{"formula": "IrV", "case": "(110) film, about 8 Å thick, with Al for the outermost Ir", "xc": "PBE", "N(E) within ~0.2 eV of EF [states/eV per atom]": 1.028}
{"formula": "epsilon-FeSi", "case": "Mn substitutional on Fe (Mn_Fe), 1 in 16", "xc": "PBEsol", "net spin magnetization integrated over the cell [Bohr magnetons]": 1.002, "maximum spin magnetic moment on a single atom [Bohr magnetons]": 0.646}
{"formula": "Li3PS2Se2", "sg": "C2", "case": "neutral Li vacancy (site 1 of 2), 32-atom cell, from the pure elements", "xc": "PBEsol", "formation energy [eV]": 3.0}
{"formula": "Zr3WCo2Si3", "sg": "Amm2", "xc": "PBE", "D_calc [g/cc]": 7.827, "mean NN distance [angstrom]": 2.524, "a-axis length [angstrom]": 3.659, "lattice parameter b [angstrom]": 11.26, "unit-cell parameter c [angstrom]": 6.795, "mean interatomic distance between cobalt and its 12 nearest neighbouring atoms [angstrom]": 2.779}
{"formula": "marcasite FeTe2 (110)", "sg": "Pnnm, no. 58", "case": "11.9 Å film", "xc": "PBEsol", "remark": "doubtful", "surface energy σ [J/m^2]": 1.1}
{"formula": "RbLaO2", "sg": "R-3m", "case": "(11-20) surface, 5.6 Å film", "xc": "AM05", "ionization potential (IP) [eV]": 2.3}
{"formula": "zincblende GaSb", "xc": "r2SCAN", "computed Eg [eV]": 0.5, "experimental value": "band gap = 0.67 eV"}
{"formula": "AlN", "sg": "Fm-3m", "case": "(001) surface, 10.1 Å film", "xc": "PBEsol", "surface energy σ [J/m^2]": 1.5}
{"formula": "monoclinic HfTaS2Te2", "sg": "P2/m, no. 10", "case": "2D form, 2 layers", "xc": "PBE+D3(BJ)", "computed Eg [eV]": 0.0}
{"formula": "hexagonal tantalum niobium nitride TaNb2N3 (10-10)", "sg": "P-62m, no. 189", "case": "8.9 Å film", "xc": "PBE", "mean NN distance [angstrom]": 2.114, "separation of the film's two opposite outermost atomic planes [angstrom]": 7.444, "closest atom–atom distance [angstrom]": 2.007}
{"formula": "rhombohedral ordered Ga0.5Al1.5O3 (11-20)", "sg": "R-3, no. 148", "case": "9.7 Å film", "xc": "PBE", "E_vac − E_CBM [eV]": 4.2}
{"formula": "monoclinic H4FeMnO4", "sg": "P2/m, no. 10", "case": "2D form, 1 layer", "xc": "rVV10", "remark": "not the ground state", "vacuum work function [eV]": 2.0}